The (110) facet of CrTi2N3 in P4/nmm was studied in DFT (r2SCAN), where its γ_surf equals 1.4 J m-2.
Within DFT (r2SCAN), Y4Ir2CuAg in P4/mmm is found to have a total magnetic moment per atom of 0.0 μB per atom.
monoclinic perovskite BiScO3 was studied in r²SCAN+rVV10, averaged at 300 K, where its avg. mh* equals 3.10 m_e.
Ta6Sn3C4 in P-6m2 was studied in DFT (r2SCAN), where its total magnetic moment per atom equals 0.0 μB per atom.
Within r²SCAN+U, HgMnGe2Te2O12 in P-3 is found to have a K0 of 136 GPa.
The (001) facet of Zr3Ta2Ga3C in P4/mmm was studied in DFT (r2SCAN), where its γ_surf equals 1.5 J m-2.
BaLa5Sb2Te4 in P4/mmm was studied in r²SCAN+rVV10, where its surface energy for the energetically favored orientation and termination equals 0.46 J m-2 and its WF of the most easily formed facet in its most stable termination equals 2.04 eV.
NiTiF8 in Imm2 was studied in r²SCAN+rVV10, where its crystal density equals 3.79 g cm⁻³, its signed distance to the hull of all other phases (positive above) equals 6 meV/atom and its crystal binding energy relative to isolated atoms equals 4.32 eV/atom.
wurtzite SiC was studied in DFT (r2SCAN), where its crystal density equals 3.22 g cm⁻³, its signed distance to the hull of all other phases (positive above) equals -290 meV/atom and its crystal binding energy relative to isolated atoms equals 6.43 eV/atom. In experiments on it, the density is 3.2 g/cm³ (2H wurtzite, single crystal, X-ray density, X-ray diffraction). In experiments on SiC (3C, F-43m), the cohesive energy is 1239.9 kJ/mol (298 K, enthalpy of atomisation from thermochemical data).
W2B in I4/m was studied in DFT (r2SCAN), where its V/N equals 12 Å³ per atom. Experimentally, W2B (I4/mcm) has a volume of 12.26 Å³/atom (diffraction).
La3SmSi4O5N6 in P213 was studied in DFT (r2SCAN), where its rigidity modulus equals 58 GPa and its Young modulus equals 151 GPa.
Within r²SCAN+rVV10, MoIn26P27 in F-43m is found to have a total magnetic moment per atom of 0.0 μB per atom.
Ca3LaFe8As8 in P4/mmm was studied in DFT (r2SCAN), where its crystal density equals 5.80 g cm⁻³, its signed distance to the hull of all other phases (positive above) equals 22 meV/atom and its total density of states (TDOS) at EF equals 0.19 per eV per atom.
Within r²SCAN+rVV10, K2TiS3 in C2/c is found to have a K0 of 31 GPa.
Within r²SCAN+rVV10, the (001) facet of Cu2CdSiS4 in P2_1/m is found to have a VBM depth below vacuum of 5.3 eV.
SrLaSc3RuSn2 in Pnma was studied in DFT (r2SCAN), where its crystal density equals 5.36 g cm⁻³, its signed distance to the hull of all other phases (positive above) equals 201 meV/atom, its crystal binding energy relative to isolated atoms equals 4.36 eV/atom and its total density of states (TDOS) at EF equals 0.76 per eV per atom.